Computed values

## MgSc₃Pd₂ (P4/mmm)
DFT-r2SCAN results
E_form: -0.63 eV atom⁻¹

## Ga₂AlP₂As (I4̄m2), (001)-plane biaxial strain: -0.75%
r2SCAN-L results
strain energy per atom: 1.675 meV/atom
mean in-plane normal stress in the tension-positive convention: -1.010 GPa

## Ag₂AuTlTiTe₄ (P4̄2m)
HSE12 results
remark: without LO-TO splitting
highest Γ-point phonon frequency: 274 1/cm

## BaAgGa3 (I4mm)
BLYP results
calculated energy gap: 0.00 eV

## AuSiAs (R3m), +3% [112̄0] uniaxial strain, lateral dimensions fixed
DFT-r2SCAN results
remark: without LO-TO splitting
highest Γ-point phonon frequency: 475 1/cm

## GeSe₂ (I4̄2d), (110)-plane biaxial strain: -1.5%
DFT-r2SCAN results
wavenumber of the lowest-lying optical phonon at the Brillouin zone centre (negative if imaginary): 57.50 1/cm
mean electronic dielectric constant ε_∞: 6.595
directionally averaged long-wavelength refractive index: 2.568
lab value: unstrained GeSe2 (phase not stated): refractive index = 3.32 (at 589 nm, greatest principal value)

## Y₂ZnIn (P4/mmm)
WC results
electronic density of states near the Fermi level (within about 0.2 eV): 0.742 states/eV per atom
average v_F: 3.145 10⁵ m/s

## LiTaIrAl (F4̄3m), under 4 GPa pressure
DFT (LDA) results
atomic volume: 13.6 A^3/atom

## InAl4Sb4As (Cm)
r2SCAN-L results
calculated direct band gap: 1.117 eV

## MgY₂ (P4/mmm)
DFT (LDA) results
electronic density of states near the Fermi level (within about 0.4 eV): 1.313 states/eV per atom

## Ta2VN3 (Ima2)
DFT-PBEsol results
atomic volume: 10.5 A^3/atom

## hexagonal CdTe, +1% [0001] uniaxial strain, lateral dimensions fixed
DFT-HSE06 results
calculated energy gap: 1.48 eV
lab value: CdTe (wurtzite, P63mc): band gap = 1.53 eV (nanostructure, micro-photoluminescence)

## SrCaSi (P42/mmc)
DFT (LDA) results
remark: without LO-TO splitting
highest Γ-point phonon frequency: 232 1/cm

## MoB2 (Pmmn)
DFT-PBEsol results
remark: without LO-TO splitting
highest Γ-point phonon frequency: 770 1/cm

## Ti₄MoV₃C₄ (R3m)
DFT-PBEsol results
wavenumber of the lowest-lying optical phonon at the Brillouin zone centre (negative if imaginary): 172.2 1/cm

## Ta₅Rh (C2/m)
MS1 results
electronic density of states near the Fermi level (within about 0.2 eV): 0.557 states/eV per atom